{"compound": "hexagonal TiMoN2", "space_group": "P-6m2", "system": "under 9 GPa pressure", "method": "PBEsol", "calculated energy band gap [eV]": 0.00}
{"compound": "eta2-AlCu", "system": "ε = +2.4% along [001], all other strain components zero", "method": "PBE", "calculated energy band gap [eV]": 0.00, "expt.": "unstrained AlCu (C2/m): band gap 0 eV (metallic, no gap)"}
{"compound": "cubic strontium titanium oxide", "space_group": "Pm-3m", "system": "+2% [110] uniaxial strain", "method": "rigid-ion Morse (force field)", "remark": "without LO-TO splitting", "highest phonon wavenumber at q = 0 (without LO–TO splitting) [1/cm]": 693, "expt.": "unstrained SrTiO3 (cubic perovskite, Pm-3m): highest zone-centre phonon 546 cm⁻¹ (earlier experimental reports)"}
{"compound": "4H-zinc(II) sulfide", "space_group": "P6_3mc", "system": "biaxially strained by -2.25% in the (0001) plane", "method": "PET-OMat-S (machine-learned potential)", "V/N [Å3/atom]": 19.6, "expt.": "unstrained ZnS (4-layer polytype, P63mc): volume 19.81 Å³/atom (diffraction)"}
{"compound": "trigonal PSe", "space_group": "P-3m1", "system": "+2.25% [11-20] uniaxial strain", "method": "PBE+D3(BJ)", "V/N [Å3/atom]": 19.4}
{"compound": "Ag2Cu3Al3", "space_group": "C2/m", "method": "EAM (force field)", "lowest ω_opt(Γ) (< 0 if imaginary) [1/cm]": -44.58}
{"compound": "cubic aluminum trifluoride", "system": "biaxially strained by -1% in the (001) plane", "method": "PBEsol", "elastic strain energy [meV per atom]": 2.899, "mean in-plane normal stress in the tension-positive convention [GPa]": -3.638}
{"compound": "hexagonal WMo3N4", "space_group": "P-6m2", "method": "PET-OMAD-S (machine-learned potential)", "V/N [Å3/atom]": 9.9}
{"compound": "tetragonal BaSr2Sn3O9", "space_group": "P4/mmm", "method": "r2SCAN", "ρ_calc [g cm⁻³]": 6.577, "avg. NN distance r_NN [Å]": 2.207, "unit cell dimension a [Å]": 4.090, "c lattice constant [Å]": 12.27, "avg. NN distance at the Sn site (6 neighbors) [Å]": 2.045}
{"compound": "delta-tungsten mononitride", "method": "PET-MAD-S 1.6 (machine-learned potential)", "E_f [eV atom⁻¹]": -0.19, "expt.": "formation enthalpy -24.5 kJ/mol (δ, WC-type, 298 K)"}
{"compound": "tetragonal BaAl4", "space_group": "I4/mmm", "method": "PET-OMat-S (machine-learned potential)", "lowest ω_opt(Γ) (< 0 if imaginary) [1/cm]": 78.84}
{"compound": "Na6O2BrI", "space_group": "P4/mmm", "method": "PBE", "remark": "without LO-TO splitting", "highest phonon wavenumber at q = 0 (without LO–TO splitting) [1/cm]": 363}
{"compound": "tetragonal LaAlPb", "space_group": "I4_1md", "method": "PBE", "calculated energy band gap [eV]": 0.00}
{"compound": "rhombohedral BiSc2AlO6", "space_group": "R3", "method": "PBE", "E_f [eV atom⁻¹]": -2.70}
{"compound": "6H-carborundum", "space_group": "P6_3mc", "system": "biaxially strained by -1.2% in the (11-20) plane", "method": "GFN1-xTB (tight binding)", "hole effective mass m_h* harmonically averaged over directions [m_e]": 0.863, "expt.": "SiC (6H, P63mc): hole mass 1 m_e (p-type, Hall measurements)"}
{"compound": "cubic LaYAl2O6", "space_group": "Fm-3m", "method": "PBEsol", "lowest ω_opt(Γ) (< 0 if imaginary) [1/cm]": -236.4}
{"compound": "A-type lanthanum(III) oxide", "method": "PW91", "remark": "without LO-TO splitting", "highest phonon wavenumber at q = 0 (without LO–TO splitting) [1/cm]": 435, "expt.": "highest zone-centre phonon 408 cm⁻¹ (single crystal, Raman spectroscopy)"}
{"compound": "MgSnSiO5", "space_group": "Amm2", "system": "+2.4% uniaxial strain along [001]", "method": "HSE06", "calculated energy band gap [eV]": 3.91}
{"compound": "rhombohedral PbSc2B2Se7", "space_group": "R32", "method": "vdW-DF-cx", "remark": "doubtful", "hole effective mass m_h* harmonically averaged over directions [m_e]": 1.272}
{"compound": "tetragonal SrCaTi2O6", "space_group": "P4/mmm", "method": "SevenNet-l3i5 (machine-learned potential)", "V/N [Å3/atom]": 12.0}
{"compound": "orthorhombic V7CrAs2P4", "space_group": "Cmcm", "method": "PBE", "E_f [eV atom⁻¹]": -0.67}
{"compound": "cubic Ca3NCl3", "space_group": "Pm-3m", "method": "LAK", "calculated energy band gap [eV]": 1.79}
{"compound": "trigonal GeTiO4", "space_group": "P312", "system": "biaxially strained by +1% in the (0001) plane", "method": "HSEsol", "calculated energy band gap [eV]": 5.64}
{"compound": "Ba2Cu3O4Cl2", "space_group": "I4/mmm", "system": "+0.75% shear strain between [001] and [100]", "method": "LDA", "avg. NN distance r_NN [Å]": 2.255, "d_min(O–first shell) [Å]": 1.868, "largest O–ligand distance in the first coordination shell [Å]": 1.913}
{"compound": "Ru2NiAl3", "space_group": "Pmmm", "method": "PBE", "largest Ru–ligand distance in the first coordination shell [Å]": 3.033}
{"compound": "orthorhombic Ba2InSbTe5", "space_group": "Cmc2_1", "method": "MACE-MPA-0 (machine-learned potential)", "K_0 [GPa]": 26}
{"compound": "hexagonal Li6CS", "space_group": "P-6m2", "method": "r2SCAN", "unit cell dimension a [Å]": 3.956, "ρ_calc [g cm⁻³]": 1.471, "avg. NN distance r_NN [Å]": 2.147}
{"compound": "tetragonal Ga2S2Te", "space_group": "I4_1md", "method": "PET-OMat-S+D3(BJ) (machine-learned potential)", "V/N [Å3/atom]": 25.0}
{"compound": "CaCdF4", "space_group": "P4/mmm", "method": "PET-OMAD-S+D3(BJ) (machine-learned potential)", "lowest ω_opt(Γ) (< 0 if imaginary) [1/cm]": 119.5}
{"compound": "tetragonal SrCo2Ge2", "space_group": "I4/mmm", "method": "PBE", "electronic density of states near the Fermi level (within about 0.2 eV) [states/eV per atom]": 0.483}
{"compound": "willemite-II Si3N4", "space_group": "I-43d", "system": "+1.2% biaxial strain in the (111) plane", "method": "PBE0@PBE", "calculated direct gap E_g,dir [eV]": 6.229, "expt.": "unstrained Si3N4 (c (cubic), Fd-3m): band gap 4.8 eV"}
{"compound": "rhombohedral In4AlP2Sb3", "space_group": "R3m", "method": "PBE", "remark": "doubtful", "electronic density of states near the Fermi level (within about 0.2 eV) [states/eV per atom]": 0.045}